Computed values

r2SCAN+U gives Ba2 Co1 O6 Sb1 in I4/mmm, #139 an average volume per atom of 13.4 Å³/atom.

r²SCAN gives Cr1 Li1 O4 Rb1 in P31c, #159 an average volume per atom of 16.4 Å³/atom. In experiments on Cr1 Li1 O4 Rb1 (P63), the volume is 16.92 Å³/atom (diffraction).

r2SCAN+rVV10 gives platinum disulfide in R-3m, #166 an average volume per atom of 19.9 Å³/atom. Experiment gives PtS2 (P-3m1) a volume of 18.26 Å³/atom (diffraction).

r²SCAN predicts that Al2 C3 Zr5 in R-3m, #166 has an average volume per atom of 16.6 Å³/atom.

r²SCAN gives cesium zirconate in Cmcm, #63 an average volume per atom of 21.8 Å³/atom.

r²SCAN predicts that β-beryllium hydroxide has an average volume per atom of 7.3 Å³/atom. Measurements on it find a volume of 7.36 Å³/atom (50 K, diffraction).

r²SCAN gives Ag2 Ge1 S3 in Imm2, #44 an average volume per atom of 22.2 Å³/atom. In the lab, Ag2 Ge1 S3 (Cmc21) shows a volume of 22.06 Å³/atom (diffraction).

r²SCAN predicts that Er2Ti2O7 in Fd-3m has an average volume per atom of 11.5 Å³/atom.

r²SCAN gives Be1 Hg1 S2 in Pna2_1, #33 an average volume per atom of 19.3 Å³/atom.

r2SCAN+rVV10 predicts that As2 Cd1 Sr2 in Cmc2_1, #36 has an average volume per atom of 28.5 Å³/atom. When it is measured, the volume is 28.52 Å³/atom (150 K, diffraction).

r2SCAN+rVV10 predicts that Ag1 Ba1 Bi1 Ca1 in F-43m, #216 has an average volume per atom of 32.0 Å³/atom.

r²SCAN gives cesium metavanadate in Pbcm, #57 an average volume per atom of 19.4 Å³/atom. Experimentally, it has a volume of 19.11 Å³/atom (diffraction).

r²SCAN predicts that Nd2TiO5 in Pnma has an average volume per atom of 14.8 Å³/atom. Experimentally, it has a volume of 14.61 Å³/atom (diffraction).

r²SCAN gives NdTm3S6 in P21/m an average volume per atom of 22.9 Å³/atom.

r2SCAN+rVV10 gives BiGeTe3 in C2/m an average volume per atom of 32.1 Å³/atom.

r2SCAN+U gives cobalt pyroborate in P-1, #2 an average volume per atom of 9.7 Å³/atom. Experiment gives it a volume of 9.05 Å³/atom (diffraction).

r2SCAN+rVV10 gives NbOF3 in Cmcm an average volume per atom of 12.8 Å³/atom.

r²SCAN gives Ba2 Cu2 S5 Zr1 in C2/m, #12 an average volume per atom of 22.3 Å³/atom.

r²SCAN predicts that La6FeGe2S14 in P3 has an average volume per atom of 23.6 Å³/atom.

r2SCAN+rVV10 predicts that Ag2 Ge1 Hg1 Se2 Te2 in Fmm2, #42 has an average volume per atom of 28.9 Å³/atom.

r²SCAN predicts that Al2 La6 S14 Si1 in P3, #143 has an average volume per atom of 23.5 Å³/atom.

r2SCAN+rVV10 predicts that Be1 Cd4 Se5 in I-4, #82 has an average volume per atom of 25.6 Å³/atom.

r²SCAN gives Ba1 N7 Si4 Y1 in P6_3mc, #186 an average volume per atom of 12.1 Å³/atom. Experimentally, it has a volume of 11.84 Å³/atom (diffraction).

r2SCAN+U predicts that Mn1 O6 Y2 Zn1 in P2_1/c, #14 has an average volume per atom of 11.0 Å³/atom.

r²SCAN predicts that O19 Sr7 W4 in C2/m, #12 has an average volume per atom of 13.2 Å³/atom.

r²SCAN predicts that B2 C2 Mg1 in Pnnm, #58 has an average volume per atom of 9.2 Å³/atom.

r²SCAN predicts that Ca2 O6 Pt1 Rh1 in C2/m, #12 has an average volume per atom of 11.2 Å³/atom.

r²SCAN predicts that BaGaGeH in P3m1 has an average volume per atom of 21.3 Å³/atom.

r2SCAN+rVV10 gives Au1 Cd1 Cs1 S2 in Cmme, #67 an average volume per atom of 27.6 Å³/atom. When it is measured, the volume is 27.93 Å³/atom (diffraction).

r²SCAN predicts that pseudobrookite Ga2TiO5 has an average volume per atom of 11.1 Å³/atom.

r²SCAN gives Li8 N2 Te1 in I4_1md, #109 an average volume per atom of 11.9 Å³/atom.

r²SCAN gives Ag1 S2 Y1 in P3m1, #156 an average volume per atom of 23.4 Å³/atom.